Simulation summary

Zr4O7S in Pmm2 by DFT (PBEsol) => E_f -3.16 eV/atom
Al2SeS in Pmn21, #31 by PBE+D3(BJ) (remark: doubtful: it includes the strain energy of another functional's geometry) => E_f -0.71 eV/atom
Hf5Ni9Si4P3 in P-6, #174 by DFT (PBE) => E_f -0.84 eV/atom
H2NiO2 in P-3m1, started as P-3m1 by r²SCAN+rVV10 => E_f -1.15 eV/atom; vs lab value: formation enthalpy -129.1 kcal/mol, or -1.12 eV/atom (298 K, EMF and calorimetry)
MnFeCr4O8 in Imm2 by PBE+U => E_f -2.25 eV/atom
BaPbHf2O6 in P4/mmm, #123 by SevenNet-0 (machine-learned potential) => E_f -3.00 eV/atom
GaBSb2 in R3m, #160 by DFT (PBEsol) => E_f 0.28 eV/atom
LaNi2SnPb in I4mm, #107 by DFT-LDA (remark: doubtful: it includes the strain energy of another functional's geometry) => E_f -0.37 eV/atom
CuAl2 in Cmcm by MACE-MPA-0 (machine-learned potential) => E_f -0.06 eV/atom; vs lab value: CuAl2 (θ, I4/mcm): formation enthalpy -40.2 kJ/mol, or -0.139 eV/atom
Hf3B2 in P63/mmc, #194 by PET-OMAD-S (machine-learned potential) => E_f -0.30 eV/atom
ZrWS2 in Pmm2, #25 by DFT (PBE) => E_f -0.75 eV/atom
BiSbS3 in R3m, #160 by MACE-MPA-0+D3(BJ) (machine-learned potential) => E_f -0.41 eV/atom
Pb2GeSiO8 in Cmm2 by MACE-MPA-0 (machine-learned potential) => E_f -1.53 eV/atom
Li3SnC2 in Imm2, #44 by PET-MAD-S 1.6 (machine-learned potential) => E_f 0.43 eV/atom
Pt3PdGeSi3 in Pm, #6 by DFT (PBEsol) => E_f -0.67 eV/atom
MnFe3 in C2/m, #12 by MACE-MPA-0 (machine-learned potential) => E_f 0.06 eV/atom
MoSiAs in P4/nmm by DFT (PBE) => E_f -0.26 eV/atom
cubic PbTiO3 in Pm-3m by MACE-MPA-0+D3(BJ) (machine-learned potential) => E_f -2.50 eV/atom; vs lab value: PbTiO3 (P4mm): formation enthalpy -1191 kJ/mol (single crystal, 298 K, Knudsen effusion mass spectrometry with DSC heat capacities)
Pb9Si in R3m, #160 by r²SCAN+rVV10 (remark: doubtful: it includes the strain energy of another functional's geometry) => E_f 0.30 eV/atom
WMoO6 in P4mm, #99 by DFT (PBEsol) (remark: doubtful: it includes the strain energy of another functional's geometry) => E_f -2.07 eV/atom
CoAg in Cmmm by DFT (PBEsol) => E_f 0.50 eV/atom
ScB3N4 in P3m1, #156 by DFT (PBE) => E_f -0.99 eV/atom
Pb2Cd3S4Se in Imm2, #44 by PET-OMat-S (machine-learned potential) => E_f -0.52 eV/atom
SrPd2PAs in P4mm, #99 by r2SCAN meta-GGA (remark: doubtful: it includes the strain energy of another functional's geometry) => E_f -0.84 eV/atom